formula; space group; system; theory; result; expt.
Co4 Fe2 Mn1 Pt2; P3m1, #156; (0001) biaxial strain, ε = +2%; GGA-PBEsol; perpendicular strain ε⊥ along the (0001) normal -1.344 %; -
SeO2; Pmc21; +2% biaxial strain in the (010) plane; DSH; "energy at which optical absorption first reaches 10 per micrometre 6.909 eV; reflectance at 589 nm 9.574 %; refractive index n (λ = 589 nm) 1.896; optical extinction coefficient at a wavelength of 589 nm 0.000; refractive index n (λ = 193 nm) 2.447; optical extinction coefficient at a wavelength of 193 nm 0.000"; unstrained SeO2 (P42/mbc): refractive index 1.76 (at 589 nm)
Cu1 In2 V1; P4/mmm, #123; -; GGA-PBEsol; Debye characteristic temperature from elastic data 335.3 K; -
ordered Hf0.5Zr1.5PbAs; P3m1, #156; -; HSE; "electronic density of states near the Fermi level (within about 0.2 eV) 0.645 states/eV per atom; stiffness matrix element C11 98.22 GPa; stiffness matrix element C12 119.7 GPa; stiffness matrix element C13 93.26 GPa; stiffness matrix element C33 135.5 GPa; stiffness matrix element C44 90.69 GPa"; -
zinc-blende GaN; F-43m, #216; -; SCAN; calculated smallest direct gap 2.263 eV; band gap 3.3 eV (cubic)
La2PdAs2; P63/mmc; +2% biaxial strain in the (0001) plane; r²SCAN; "electronic density of states near the Fermi level (within about 0.2 eV) 0.118 states/eV per atom; total energy per atom referenced to zero strain 10.62 meV/atom; average in-plane normal stress (+ tensile, − compressive) 3.344 GPa"; -
Co4 Ga1 Ni3; I4/mmm, #139; -; LDA; "electronic density of states near the Fermi level (within about 0.2 eV) 1.190 states/eV per atom; DOS spin polarization near EF -65.03 %; largest local spin magnetic moment μ_spin 1.407 μB"; -
Al1 C1 Ni2 Ru1; P4/mmm, #123; -; GGA-PBEsol; "volumetric mass density 7.696 g/cm³; mean distance to the closest neighbouring atom 2.051 Å; unit-cell parameter a 3.755 Å; lattice parameter c 3.940 Å; avg. NN distance at the Ni site (2 neighbors) 1.877 Å"; -
Al2 Ca1 Sb1; P4/mmm, #123; -; r2SCAN+SOC; ΔHf -0.23 eV atom⁻¹; -
cubic antiperovskite Ca3SiO; -; -; HSEsol; calculated Eg 0.43 eV; Ca3SiO (Pnma): band gap 0.87 eV (powder, diffuse reflectance)
MgHf3N4; I4/mmm; -; r²SCAN; electronic density of states near the Fermi level (within about 0.2 eV) 0.193 states/eV per atom; -
ordered FeCoSi0.25Ge0.75; Cm, #8; -; GGA-PBEsol; ΔHf -0.24 eV atom⁻¹; -